* SrCu₂O₂ [I4₁/amd]: DFT-HSE06 calculated minimum direct band gap 3.23 eV, ρ_calc 5.54 g/cm3, energy relative to the most stable decomposition products -8 meV atom⁻¹ [experimental value: band gap 3.2 eV (p-type), density 5.54 g/cm³ (single crystal, X-ray density, X-ray diffraction)]
* ordered CdGe₀.₅Si₀.₅P₂ [I4̄]: perturbation theory (r2SCAN) high-frequency dielectric constant ε∞ used in the AMSET calculation 10.2
* FeSi-type ruthenium monosilicide [P2₁3], temperature: 600, doping: 21: scattering in proportion to the density of states in r2SCAN with spin-orbit coupling thermopower at 600 K for electron doping of 10²¹ cm⁻³ in the DOS scattering model -218 uV/K, thermopower at 600 K for hole doping of 10²¹ cm⁻³ in the DOS scattering model 173.2 uV/K
* Cu₂VO₃(AsO₄) [Cc], temperature: 300: Boltzmann equation in r2SCAN+U mean fractional linewidth ⟨Γ/ω⟩ at T = 300 K from the r2SCAN+U phonon Boltzmann equation 7.04 %, relative contribution of phonon coherences to the lattice thermal conductivity at 300 K (BTE, r2SCAN+U) 53.01 %
* (112)-oriented NaMgAl₃ surface [I4̄m2]: DFT-r2SCAN electron work function 3.4 eV
* lithium hexafluorogermanate [P321]: r2SCAN+rVV10 modulus of rigidity (G) 31 GPa, elastic modulus (E) 78 GPa
* α-RhBi₂: r2SCAN+rVV10 plasma frequency ωp along a 1.88 eV, b-axis plasma frequency 2.32 eV, ωp,c 2.25 eV, largest plasma energy ħω_p along any direction 2.32 eV
* thallium gallium telluride [I4/mcm]: r2SCAN, averaged at 300 K, over all directions direction-averaged hole mass 0.59 m_0 [experimental value: hole mass 0.73 m_e (Hall effect analysis)]
* Ca2Pt2Ag [Immm]: DFT-r2SCAN inverse absorption coefficient α⁻¹ at 30.4 nm from time-dependent density functional theory 11.1 nm, inverse absorption coefficient α⁻¹ at 58.4 nm from time-dependent density functional theory 12.8 nm, 30.4 nm reflectivity calculated with time-dependent DFT 2.49 %, 58.4 nm reflectivity calculated with time-dependent DFT 3.4 %
* Y3CuO6 [P-1], (1-10) surface: r2SCAN+U surface energy γ 1.0 J/m^2
* (021)-oriented YTe₅ surface [Cmcm]: r2SCAN+D4 electron work function 4.9 eV
* ordered Hf₀.₇₅Zr₀.₂₅N [P6̄m2]: DFT-r2SCAN logarithmic average phonon frequency ω_log 30.3 meV, electron–phonon coupling constant times mean square phonon energy in r2SCAN 270 meV²